DFT results

- SnAl₂ZnO₆ [P-3m1, trigonal]: SevenNet-0+D3(BJ) (machine-learned potential) V/N 11 Å³/atom
- HfMg₂O₄ [Fd-3m, cubic], at 8 gigapascals: PET-MAD-S 1.6 (machine-learned potential) V/N 11 Å³/atom
- AlB₂N₂P [I-4m2, tetragonal], -1.5% uniaxial strain parallel to [110]: PET-OMAD-S+D3(BJ) (machine-learned potential) V/N 9 Å³/atom
- Cd₂Au₅Ag [I4/mmm, tetragonal]: HSE06 V/N 18 Å³/atom
- AuLiH₂ [R-3m, rhombohedral], -1% uniaxial strain parallel to [11-20]: MACE-MPA-0 (machine-learned potential) V/N 11 Å³/atom
- Ca2Ag2Al [Immm]: r2SCAN V/N 24 Å³/atom
- Ni₂TiMg [Fm-3m, cubic]: HSE06 V/N 13 Å³/atom
- ZnHg₃Se₄ [R3m, rhombohedral], -1% isotropic strain within the (11-20) plane: r2SCANh V/N 27 Å³/atom
- Cu₂BeGeSe₄ [I-4, tetragonal]: PET-OMat-S (machine-learned potential) V/N 21 Å³/atom
- W3S5Se [P3m1]: GFN1-xTB (tight binding) (remark: doubtful: it relaxed to a cell whose proportions differ from the given one's by over 8%) V/N 17 Å³/atom
- MgGeTe₂ [R-3m, rhombohedral]: PET-OMat-S (machine-learned potential) V/N 27 Å³/atom
- BaCuZnGa2 [I-4m2]: LDA V/N 20 Å³/atom
- Ba₂Ga₃Si₃In₂ [C2, monoclinic]: PBEsol V/N 23 Å³/atom
- Sn₃Se₄Te₂ [P-3m1, trigonal]: BEEF-vdW V/N 31 Å³/atom
- Y₂Mg [P4/mmm, tetragonal]: MS-B86bl V/N 30 Å³/atom
- ZrRb₂ClI₃Br₂ [Cm, monoclinic]: PBEsol V/N 37 Å³/atom
- NbCrVC₃ [C2, monoclinic]: r2SCAN (remark: doubtful) V/N 10 Å³/atom
- Al₂Ru₃Mo [P4/mmm, tetragonal]: PBEsol V/N 14 Å³/atom
- CuAl [Pmma]: PET-OMAD-S (machine-learned potential) V/N 13 Å³/atom; vs expt.: CuAl (C2/m): volume = 14.03 Å³/atom (diffraction)
- B2NP [P-4m2], +1% biaxial strain in the (001) plane: PBEsol V/N 9 Å³/atom
- GaInPAs [P3m1, trigonal], +0.8% isotropic strain within the (10-10) plane: PBEsol V/N 24 Å³/atom
- TiW3 [P4/mmm]: EAM (force field) V/N 16 Å³/atom
- CuSrCl₄ [I4/mcm, tetragonal]: r2SCAN (remark: not the ground state) V/N 25 Å³/atom
- CsRbI₂O₆ [Pm, monoclinic]: SevenNet-0 (machine-learned potential) V/N 21 Å³/atom